First-principles data

Calculations on Mn₁₉O₂₀ (I222) with r2SCAN+U yield a site magnetic moment (max.) of 4.01 μB, a saturation magnetic polarisation J_s of 0.07 T and a magnetic energy difference ΔE = E_other − E_FM (lowest-energy other order) of -140 meV per magnetic atom.

Calculations on CrF₄Li₂ (I-4) with r2SCAN+U yield a density of 2.75 g/cm3 and a decomposition energy (negative if stable) of 147 meV per atom.

Calculations on K2OsO2(OH)4 (I4mm) with HSE06 yield a calculated band gap E_g of 2.1 eV.

Calculations on B₂EuF₂O₃ (P31m) (gap: HSE06, wavelength: 589, thickness: 500) with r2SCAN with independent particles and HSE06's gap, at 589 nm yield a sub-direct-gap refractive index n(589 nm) of 1.67 and a refractive-index anisotropy Δn at 589 nm (when below the direct energy gap) of 0.008.

With r2SCAN, we obtain for GaLiO₈W₂ (P2/c) a density of 7.39 g/cm3, a decomposition energy (negative if stable) of 7 meV per atom and an atomisation energy per atom of 5.90 eV/atom.

With DD-r2SCANH with spin-orbit coupling, we obtain for HfO₆SrTaTl (F-43m) a DD-r2SCANH minimum direct gap minus fundamental gap of 0.36 eV.

Calculations on AlBi₂F₅O₂ (C2/m) with r2SCAN yield a cell volume per atom of 15 Å³/atom.

With r2SCAN, we obtain for BaZr(BO3)2 (R-3c) a calculated minimum direct energy gap of 4.86 eV.

Calculations on Ag₂CuF₄ (Cmce) with r2SCAN yield a calculated minimum direct energy gap of 0.78 eV.

Calculations on Li2CaSiO4 (I-42m) with HSEsol yield a calculated minimum direct energy gap of 7.78 eV, a density of 3.04 g/cm3 and a decomposition energy (negative if stable) of -17 meV per atom.

Calculations on Y2Mo2Co15 (R-3m) with r2SCAN yield a density of 8.41 g/cm3, a decomposition energy (negative if stable) of 48 meV per atom, an atomisation energy per atom of 4.78 eV/atom and an electronic DOS g(E_F) of 0.71 per eV per atom.

Calculations on elpasolite Br₆Cs₂InNa with G0W0 from r2SCAN, before the exciton yield a calculated E_g (G0W0, no excitonic correction) of 4.49 eV.

Calculations on Cs₂MgO₆Te₂ (R-3m) with HISS yield a band gap calculated with HISS of 5.59 eV and a calculated difference between the lowest direct and fundamental band gaps (E_dir − E_g) in HISS of 0.04 eV.

Calculations on BaLiS₄Ta (I-4) with HSE06 yield a calculated minimum direct energy gap of 3.10 eV.

Calculations on KNbF6 (Fm-3m) with DD-r2SCANH with spin-orbit coupling yield a DD-r2SCANH minimum direct gap minus fundamental gap of 0.00 eV.

With PBE, we obtain for Ge3B4O8S4 (P1) a magnetization M of 0.0 μB per atom.

With r2SCAN+rVV10, we obtain for BeTi2N3 (R3m) a magnetization M of 0.0 μB per atom.

With PBE, we obtain for delafossite CuO₂Rh a cell volume per atom of 12 Å³/atom. Measurements on it find a volume of 11.71 Å³/atom (diffraction).

Calculations on AgAuZr₆ (Pm-3) with r2SCAN yield a G of 46 GPa and a modulus of elasticity of 121 GPa.

Calculations on PuRu₂Si₂ (I4/mmm) with PBE yield a density of 9.87 g/cm3, a decomposition energy (negative if stable) of -92 meV per atom, an atomisation energy per atom of 5.90 eV/atom and an electronic DOS g(E_F) of 1.71 per eV per atom.

Calculations on SnAs2 (Pa-3) with r2SCAN yield a ΔH_f of 0.0 eV/atom.

Calculations on rock-salt KCl (Fm-3m) with an optimally tuned hybrid (PBE-based) yield a calculated lowest direct band gap minus fundamental band gap from the optimally tuned hybrid of 0.00 eV, an optimally tuned short-range exact-exchange fraction of 51.5 % and a mean-square spread of the Wannier orbital chosen for optimal tuning of 1.44 Å².

With r2SCAN+U, we obtain for AlO₆Sr₂U (Fm-3m) (remark: the magnetic order is undecided) a site magnetic moment (max.) of 0.86 μB, a saturation magnetic polarisation J_s of 0.00 T and a magnetic energy difference ΔE = E_other − E_FM (lowest-energy other order) of 0.0 meV per magnetic atom.

With HSE06+D3, we obtain for cesium tin fluoride (R3m) a cell volume per atom of 22 Å³/atom. Experimentally, CsSnF3 (P21/c) has a volume of 22.72 Å³/atom (296 K, diffraction).

Calculations on GeLiMnNi (F-43m) with r2SCAN yield a ΔH_f of -0.3 eV/atom.

Calculations on skutterudite nickel triphosphide with PBE yield a ΔH_f of -0.3 eV/atom. In experiments on it, the formation enthalpy is -48 kcal/mol (298 K).

With r2SCAN, we obtain for GaIn₂MnO₆ (R3m) a cell volume per atom of 12 Å³/atom.

With r2SCAN, we obtain for NaLi2AlH6 (P-3) a calculated minimum direct energy gap of 4.20 eV.

Calculations on La2Mn2O5 (Cmcm) with r2SCAN+U yield a density of 6.01 g/cm3 and a decomposition energy (negative if stable) of 138 meV per atom.

With r2SCAN+U+rVV10, we obtain for Pb3FeSb8O24 (P-31m) a density of 6.78 g/cm3 and a decomposition energy (negative if stable) of 48 meV per atom.

With a learned potential, on a structure that the potential relaxed and DFT didn't, we obtain for Ge₃Na₈O₁₂Ti (P2) a volume after relaxation with a machine-learning interatomic potential instead of DFT of 10.44 Å³/atom, a formation energy from a machine-learning potential on its own relaxed structure without DFT relaxation of -2.149 eV/atom and an energy relative to competing phases from a machine-learning potential, on a geometry optimized with the potential but not with DFT of 71 meV per atom.

With r2SCAN, we obtain for As₂CaCu₄ (R-3m) a ΔH_f of -0.4 eV/atom.